Calculated properties

Calculations on β-SrSi2 (I41/amd) with r2SCAN, quasi-harmonic to first order yield a r2SCAN-calculated average linear thermal expansivity at T = 300 K of 16.2 ×10⁻⁶ K⁻¹, an average linear thermal expansion coefficient from 300 to 1000 K calculated with r2SCAN of 17.4 ×10⁻⁶ K⁻¹, a r2SCAN Grüneisen parameter γ at 300 K of 1.57 and a r2SCAN thermal pressure coefficient at 300 K of 2.61 MPa/K. Calculations on La3 Pt4 Zn4 (Immm) with r2SCAN, with independent particles yield an imaginary part of the film's refractive index at 365 nm of 2.65 and a film refractive index at 365 nm of 2.59. With r2SCAN+D4, we obtain for Se1 Si1 (Cmc2$_{1}$) a formation enthalpy of -0.3 eV atom⁻¹. With r2SCAN+rVV10, with independent particles, we obtain for Ge1 Li2 Pb1 S4 (I$\bar{4}$2m) (gap: own, wavelength: 193, period: 100, width: 30, height: 150) a film refractive index at 193 nm of 2.34 and an imaginary part of the film's refractive index at 193 nm of 1.60. With DFT-r2SCAN, we obtain for stannite Cu2HgGeS4 (I-42m) a magnetic moment of 0.0 μB/atom. Calculations on Sr3Nb2O7 (P42/mnm) with r2SCAN, harmonic yield a lowest Γ-point optical phonon frequency (r2SCAN, negative if imaginary) of 46 cm⁻¹, a highest optical phonon frequency at the Gamma point calculated with r2SCAN without LO/TO splitting of 739 cm⁻¹, a lowest cell-doubling phonon frequency (r2SCAN, negative if imaginary) of 26 cm⁻¹, a frequency of the most unstable phonon mode from r2SCAN (negative, or 0 if all modes are stable) of 0 cm⁻¹, an upper limit of the r2SCAN phonon spectrum of 739 cm⁻¹ and a r²SCAN mean phonon frequency of 296 cm⁻¹. Calculations on C1 N3 Ti4 (Pm$\bar{3}$m) with anisotropic Eliashberg theory in r2SCAN yield a r2SCAN superconducting critical temperature from the anisotropic Eliashberg equations of 6.2 K. With r2SCAN+DMFT at 600 K with a fixed double counting, we obtain for Al6 Fe5 (I4/mmm) (double counting: fixed, bands: r2scan, kelvin: 600) (remark: with mostly assumed scattering) an electron thermal conductivity at 600 K from dynamical mean-field theory of 22.06 W m-1 K-1. Calculations on YNi4P2 (P42/mnm) with DFT-r2SCAN yield a ρ of 7.19 g cm⁻³, an energy relative to competing phases of 9 meV/atom, an energy of cohesion of 5.07 eV atom⁻¹ and a density of states at the Fermi level of 0.72 per eV per atom. Calculations on Be2 Ge1 P4 Si1 (I$\bar{4}$) (temperature: 600, bands: hse06, doping: 21) with Boltzmann transport at a constant relaxation time (r2SCAN's bands fitted to HSE06's, with spin-orbit coupling) yield a Seebeck coefficient at 600 K and a hole concentration of 10²¹ cm⁻³ in the constant relaxation time approximation of 83 μV/K, a m*$_{cond}$ (p = 10²¹ cm⁻³, T = 600 K) of 0.47 m_e, a Fermi surface complexity factor at a hole concentration of 10²¹ cm⁻³ and 600 K of 5.3, a maximum p-type power factor at 600 K (τ = 10 fs) of 45.7 μW/(cm K²), a doping-optimized p-type power factor along the most favorable axis at 600 K for a 10 fs scattering time of 45.7 μW/(cm K²) and a p-type PF_best/PF_worst at 600 K and the optimal doping for the best axis of 1.0. Calculations on Al2 O15 Ti7 (C2/m) with r2SCAN+DMFT at 600 K (remark: with mostly assumed scattering) yield a paramagnetic-state electron thermal conductivity at 600 K from dynamical mean-field theory of 3.6 W m-1 K-1. In experiments on FeAs (Pnma), the ordered moment is 0.5 μB (orthorhombic MnP-type, powder, for Fe, 12 K, neutron diffraction). Calculations on MnP-type FeAs (Pnma) with DFT-r2SCAN yield a largest atom-resolved magnetic moment of 2.02 Bohr magnetons, a magnetization of 0.00 T, a spin polarization ratio at the Fermi energy (absolute value) of 0.00 % and an energetic preference for ferromagnetism over the lowest-lying alternative ordering of -148 meV per magnetic atom. Calculations on N2 Te1 Th2 (I4/mmm) with r2SCANh yield a formation enthalpy of -2.1 eV atom⁻¹. With DFT-HSE06, we obtain for Cd2 P4 Si1 Sn1 (I$\bar{4}$) an atomic volume of 23 Å^3/atom. With DFT-r2SCAN, we obtain for O6 Ra1 Sb2 (Cmcm) a formation enthalpy of -2.0 eV atom⁻¹. With HSE06, on the structure from r2SCAN+U, we obtain for Ba1 Mn2 O4 (P2$_{1}$/m) an electronic dielectric constant of 4.18. With AMSET without the carriers' screening of phonons (r2SCAN's bands fitted to HSE06's, with spin-orbit coupling), we obtain for Sr3CeS7 (Imm2) a relative contribution of polar optical phonons to electron scattering in the pure crystal at 300 K of 88 %, an n-type power factor anisotropy at 300 K (AMSET, best-axis peak over worst-axis value at the same doping) of 21.7, an AMSET-calculated best-axis power factor (PF) at 300 K, maximized over electron concentration of 3.5 μW/(cm K²), an AMSET n-type conductivity at 300 K for n = 10¹⁹ cm⁻³ of 1 S/cm and an electron drift mobility μ computed using AMSET at a carrier density of 10¹⁹ cm⁻³ and 300 K of 1 cm²/Vs. Calculations on Mg2NbN3 (P21/c) with DFT-HSE06 yield an atomic volume of 10 Å^3/atom. Calculations on In6Se7 (P21/m) with HSEsol yield a formation enthalpy of -0.6 eV atom⁻¹. With DFT-r2SCAN, we obtain for Al8 Mg1 Ni4 (I4/mmm) a bulk modulus of 131 GPa. Calculations on Al1 Ce1 Ni2 (P6$_{3}$/mmc) with Ziman's formula (on r2SCAN's electron-phonon coupling, with PBEsol's spin-orbit correction) yield a phonon-limited TCR at 300 K (r2SCAN, including any SOC correction) of 0.355 % per K. With r2SCAN, for the best-conducting or the mean polarisation, we obtain for Al8 Se1 (I4/mmm) an energy ħω_pl of the lowest plasma resonance (highest-conductivity or mean polarisation) of 16.61 eV. With DFT-r2SCAN, we obtain for TiTa3C4 (Pm-3m) a signed spin polarisation of the current (majority +, minority −) of 0.00 %, a ħω_p (minimum over directions) of 7.21 eV, an ω$_{p}$ (maximum over directions) of 7.21 eV, a ρλ figure of merit of 8.3 10⁻¹⁶ Ω m², a ρ × λ (best axis) of 8.3 10⁻¹⁶ Ω m² and a ρ × λ (worst-case axis) of 8.3 10⁻¹⁶ Ω m². Calculations on Ag2 Ge1 Mg1 O4 (I$\bar{4}$) with GLLB-SC yield a theoretical minimum direct gap minus fundamental gap from GLLB-SC of 0.19 eV. With Boltzmann equation in r2SCAN, with La's mass set to 88.9, we obtain for pyrochlore La2Hf2O7 (Fd-3m) (temperature: 300, mass of: La, mass: 88.9) a r2SCAN Boltzmann-transport lattice thermal conductivity κ$_{lat}$ at 300 K, averaged over x, y and z, with the mass of one element artificially changed of 3.55 W m-1 K-1, a largest eigenvalue of κ$_{lat}$ (r2SCAN, phonon BTE, T = 300 K, one element's mass altered) of 3.55 W m-1 K-1, a lattice thermal conductivity along the least conductive direction at 300 K (BTE, r2SCAN, one element's atomic mass modified) of 3.55 W m-1 K-1, a κ$_{L}$,max/κ$_{L}$,min at 300 K (r²SCAN, BTE, mass of one element modified) of 1.00, a direction-averaged κ$_{L}$ at 300 K without isotope scattering (r2SCAN phonon BTE, modified atomic mass for one element) of 3.55 W m-1 K-1 and an average phonon linewidth-to-frequency ratio at 300 K from the r2SCAN Boltzmann transport equation with the mass of one element modified of 3.98 %. Calculations on SrRh6B4 (P6/mmm) with r2SCAN, at 300 K with vibrations yield a r2SCAN volume at 300 K including vibrational effects of 14.20 Å^3/atom. Calculations on In2 P4 Sn1 Zn1 (I$\bar{4}$) (temperature: 300) with Boltzmann equation in r2SCAN yield an orientationally averaged κ$_{lat}$ at 300 K from r2SCAN of 40.9 W m-1 K-1, a 300 K lattice thermal conductivity (LTC) in the lowest-κ direction from r2SCAN Boltzmann transport calculations of 38.75 W m-1 K-1, a ratio of largest to smallest principal lattice thermal conductivity at 300 K from the phonon Boltzmann equation at the r²SCAN level of 1.08, an average phonon linewidth-to-frequency ratio at 300 K from the Boltzmann transport equation with r2SCAN of 0.33 % and a proportion of κ$_{L}$ due to wave-like phonon tunnelling at 300 K (Boltzmann equation, r2SCAN) of 0.12 %. With DFT-r2SCAN, we obtain for Al3 Cu1 Ge2 Sc3 (P$\bar{6}$2m) a bulk modulus of 101 GPa. Calculations on 1T-TiTe$_{2}$ with the Boltzmann equation for a metal (on r2SCAN's electron-phonon coupling, with PBEsol's spin-orbit correction) yield a Drude relaxation time at 300 K (r2SCAN, with any spin-orbit correction) of 10.0 fs, a maximum-to-minimum directional resistivity ratio of 9.86 and a smallest principal value of the phonon-limited resistivity tensor at 300 K of 67.79 μΩ cm. With r2SCAN with spin-orbit coupling, by independent particles and with the shift to G0W0's gap, where absorption reaches 1 per μm, we obtain for Al2TeSe (R3m) (gap: G0W0, wavelength: 589, thickness: 500) (remark: by direct transitions alone, 0.69 eV above the indirect gap) a threshold energy hν for an absorption coefficient of 1 per μm including the spin-orbit interaction of 2.80 eV. With DFT-r2SCAN, we obtain for Sc2TiN3 (P-3m1) an atomic volume of 11 Å^3/atom. With DFT-r2SCAN, we obtain for Al8 Fe4 La1 (I4/mmm) a formation enthalpy of -0.3 eV atom⁻¹.